When orthorhombic ScMnFe [#63] (double counting: fixed, kelvin: 600) is calculated with PBEsol+DMFT at 600 K with a fixed double counting, paramagnetic, the paramagnet's gap by DMFT is 0.0 eV, the mass enhancement by DMFT is 2.90, the electronic heat capacity coefficient γ by DMFT, per formula unit is 37.8 mJ/(mol K²), the lasting local moment by DMFT is 2.00 μB and the instantaneous local moment by DMFT is 2.77 μB.

We ran r2SCAN+DMFT at 600 K with a fixed double counting, paramagnetic on tetragonal Sc2WMn6 [#141] (double counting: fixed, bands: r2scan, kelvin: 600) and found that its paramagnet's gap by DMFT is 0.0 eV, its paramagnet's largest lasting local moment along one axis by DMFT is 0.52 μB and its largest instantaneous local moment along one axis by DMFT is 2.03 μB.

When Ga2GeO5 [Pnma] is calculated with DFT (r2SCAN), the volume is 11.9 Å³/atom.

We ran DFT (r2SCAN) on orthorhombic Ba2CuNiMn2N3 [#71] and found that its bulk modulus is 86 GPa.

When monoclinic In2RuSbO8 [#13] is calculated with LDA+U, the twist of the spin spiral, by the generalised Bloch theorem is 339 ° per nm.

We ran r2SCAN+U on tetragonal LaMnF6 [#129] and found that its density is 3.95 g/cm³ and its energy above competing phases is 161 meV/atom.

We ran DFT (r2SCAN) on Mg2Al4ZrSiN8 [P1] and found that its shear modulus is 98 GPa and its Young's modulus is 248 GPa.

When Mg3TiO5 [Cmcm] is calculated with DFT (r2SCAN), the density is 3.59 g/cm³, the energy above competing phases is 23 meV/atom and the cohesive energy is 5.77 eV/atom.

We ran DFT (r2SCAN) on orthorhombic Au2RuMoO6 [#65] and found that its magnetic moment is 0.00 μB/atom.

When tetragonal K2Nd2OTe2 [#139] is calculated with DFT (r2SCAN) (remark: 4f moments left out; the magnetic order is undecided), the largest atomic moment is 0.07 μB, the magnetisation is 0.03 T and the size of the spin polarisation at Fermi level is 10 %.

We ran DFT (r2SCAN) on monoclinic Ba3MgTe4 [#10] and found that its formation energy is -1.80 eV/atom.

When orthorhombic YCo3Ti2N4 [#38] is calculated with DFT (r2SCAN), the volume is 11.0 Å³/atom.

When tetragonal Ti2RuO [#123] is calculated with DFT (r2SCAN), the density is 6.59 g/cm³, the energy above competing phases is 427 meV/atom, the cohesive energy is 6.02 eV/atom and the states at Fermi level is 0.89 per eV per atom.

When YC3N5 [Cm] is calculated with r2SCAN+rVV10, the density is 3.22 g/cm³ and the cohesive energy is 6.16 eV/atom.

We ran DFT (r2SCAN) on orthorhombic ZnAuF3 [#31] and found that its calculated least direct gap is 0.81 eV.

When rhombohedral lanthanum ferrite is calculated with r2SCAN+U, the largest atomic moment is 3.92 μB, the magnetisation is 0.00 T and the lead of parallel spins over the best other order is -252.5 meV per magnetic atom. When LaFeO3 (Pnma) is measured, the saturation magnetisation is 0.008294 T (weak ferromagnetism of canted antiferromagnet). When LaFeO3 (orthorhombic perovskite, Pnma) is measured, the ordered moment is 4.6 μB (for Fe).

When triclinic Ni3SiO5 [#2] is calculated with r2SCAN+U, the volume is 9.4 Å³/atom.

When orthorhombic CaBiFeO4 [#62] is calculated with r2SCAN+U, the formation energy is -2.04 eV/atom.

We ran DFT (r2SCAN) on the (1 3 0) face of orthorhombic NaAlTe2 [#26] and found that its surface energy is 0.23 J/m2.

We ran DFT (r2SCAN) on monoclinic LiUVO6 [#14] and found that its density is 5.21 g/cm³, its energy above competing phases is 36 meV/atom and its cohesive energy is 6.03 eV/atom.

When HfCuGeAs [P4/nmm] is calculated with DFT (r2SCAN), the shear modulus is 75.3 GPa and the Young's modulus is 189 GPa.

When Ca3Mo9P4 [P63/mmc] is calculated with DFT (r2SCAN), the density is 6.20 g/cm³, the cohesive energy is 4.87 eV/atom and the states at Fermi level is 0.428 per eV per atom.

When trigonal NiGe4 [#164] is calculated with PET-MAD, harmonic, on a structure that the potential relaxed and DFT didn't, the lowest optical phonon at Γ (negative if imaginary) by a learned potential is 7 cm⁻¹, the highest phonon at Γ without the LO shift by a learned potential is 288 cm⁻¹, the lowest phonon among the waves that double the cell (negative if imaginary) by a learned potential is 3 cm⁻¹, the most imaginary phonon (negative, or 0 if there is none) by a learned potential is 0 cm⁻¹, the top of the phonon spectrum by a learned potential is 288 cm⁻¹ and the mean phonon frequency by a learned potential is 171 cm⁻¹.

When triclinic Zn7Fe22O40 [#1] is calculated with r2SCAN+U, the magnetic moment is 1.16 μB/atom.